First-principles data

Co2Mn2SiGe (Pmc21)
functional: PBE
mean atomic volume: 12.5 Å3/atom

Ni7Y3B2 (P63/mmc)
functional: PBE
mean atomic volume: 13.3 Å3/atom

Pb2NaRbCl6 (P4/mmm)
functional: LDA
mean atomic volume: 33.2 Å3/atom

Sc6InN7 (Immm)
functional: LDA
mean atomic volume: 11.1 Å3/atom

Co6Nb7 (R-3m), -1% uniaxial strain along [0001]
functional: PET-MAD-S 1.6 (machine-learned potential)
mean atomic volume: 14.2 Å3/atom

GaIn3Te4 (I422), +1.5% biaxial strain in the (001) plane
functional: vdW-DF
mean atomic volume: 37.5 Å3/atom

AlN (F-43m)
functional: LDA
mean atomic volume: 10.3 Å3/atom
observed: AlN (P63mc): volume = 10.43 Å³/atom (diffraction)

Zn2CdS2Se (I-4m2), +2% uniaxial strain along [100]
functional: PBEsol
mean atomic volume: 22.2 Å3/atom

RuPbO2S (P4/mmm)
functional: MACE-MPA-0 (machine-learned potential)
mean atomic volume: 16.0 Å3/atom

Nb2HfN3 (Immm), at 3 GPa
functional: PBEsol
mean atomic volume: 10.7 Å3/atom

NiPtRu2 (P3m1)
functional: PBE
mean atomic volume: 13.7 Å3/atom

CoTiGe2Si2 (R3m)
functional: PW91
mean atomic volume: 15.9 Å3/atom